DFT results

We ran r2SCAN on Hf4CuNi3Ge8 (space group I-42m) and found that its volume is 15.8 Å³/atom. We ran GAM on AgHg2InSe4 (space group P1) and found that its volume is 31.9 Å³/atom. We ran MACE-MPA-0+D3(BJ) (machine-learned potential) on Cs4SnPb3Br12 (space group I4/m) and found that its volume is 39.9 Å³/atom. We ran SCAN on InGaPAs (space group Pmn21) and found that its volume is 24.0 Å³/atom. When Cs2PdHgBr6 (space group I4/mmm) is calculated with LAK, the volume is 36.0 Å³/atom. We ran r2SCAN on NiBi2O6 (space group P42/mnm) (spins ferromagnetic) and found that its volume is 12.6 Å³/atom. We ran SOGGA on Y3FeIn5 (space group P-62m) (remark: not the ground state) and found that its volume is 22.8 Å³/atom. When MgBe3Po4 (space group P-43m) is calculated with HSE06, the volume is 27.7 Å³/atom. When MgSn5O6 (space group P4mm) (at 4.5 GPa) is calculated with PET-MAD-S 1.6+D3(BJ) (machine-learned potential), the volume is 15.3 Å³/atom. We ran r2SCAN on Ti6RuRh (space group I4/mmm) and found that its volume is 15.8 Å³/atom. When MoCoNi2Si5 (space group Imm2) (-2% biaxial strain in the (100) plane) is calculated with PBEsol, the volume is 12.9 Å³/atom. We ran CHGNet 0.3.0 (machine-learned potential) on hexagonal zirconium monoxide (at 20 GPa) (remark: doubtful: it relaxed to a cell whose proportions differ from the given one's by over 8%) and found that its volume is 11.5 Å³/atom. Experimentally, ZrO (Fm-3m) at ambient pressure has a volume of 12.33 Å³/atom (diffraction). We ran vdW-DF2 on HgBi2 (space group P-3m1) and found that its volume is 38.0 Å³/atom. We ran CHGNet 0.3.0 (machine-learned potential) on Pt10NiPd (space group P2/m) (remark: doubtful: it relaxed to a cell whose proportions differ from the given one's by over 8%) and found that its volume is 15.6 Å³/atom. When NaGaBi (space group C2/m) is calculated with PET-OMat-S (machine-learned potential), the volume is 30.0 Å³/atom. We ran r2SCAN on ordered InP0.5As0.5 (space group P-6m2) and found that its volume is 22.2 Å³/atom. When antifluorite Mg2Ge (space group Fm-3m) (+1% biaxial strain in the (111) plane) is calculated with optB88-vdW, the volume is 22.4 Å³/atom. When C46H54Si2 (space group P-1) is calculated with rVV10, the volume is 9.2 Å³/atom. When C46H54Si2 (P-1) is measured, the volume is 9.48 Å³/atom (123 K, diffraction). When RbPtO6I (space group P-31m) is calculated with PBEsol, the volume is 17.4 Å³/atom. We ran r2SCAN on Hf3Ti3CoSeS (space group P-6) and found that its volume is 16.3 Å³/atom. When Cr4Al3 (space group I4/mmm) (-0.8% biaxial strain in the (001) plane) is calculated with PBEsol, the volume is 12.4 Å³/atom. When Ir3RhCo6 (space group P3m1) is calculated with PBEsol, the volume is 12.1 Å³/atom. We ran CHGNet 0.3.0 (machine-learned potential) on Ti6O (space group P-31m) (+2% uniaxial strain along [0001]) and found that its volume is 15.6 Å³/atom. Experiment gives unstrained Ti6O (P-31m) a volume of 15.43 Å³/atom (diffraction). When Nb9AsO25 (space group P4/n) is calculated with PET-MAD-S 1.6 (machine-learned potential), the volume is 13.5 Å³/atom. When CsK2Au3C6 (space group C2/m) is calculated with PBEsol, the volume is 25.5 Å³/atom. When FeSbTe (space group P21/c) is calculated with HSE06, the volume is 19.9 Å³/atom. We ran r2SCAN on CaHfN2O8 (space group P-3) and found that its volume is 10.8 Å³/atom. When Ta3Nb4C2N5 (space group R3m) (at 4 GPa) is calculated with PBEsol, the volume is 10.6 Å³/atom. When PdTa2Se6 (space group C2/m) is calculated with rev-vdW-DF2, the volume is 21.8 Å³/atom. When PtCo4Pd (space group P3m1) is calculated with PET-OMat-S (machine-learned potential), the volume is 12.7 Å³/atom. When ordered Cd0.6Mg0.4Te (space group R3m) is calculated with PBEsol, the volume is 33.9 Å³/atom. We ran r2SCAN on AcLaTl2Te3Se (space group C2/m) (-0.5% biaxial strain in the (001) plane) and found that its volume is 38.0 Å³/atom.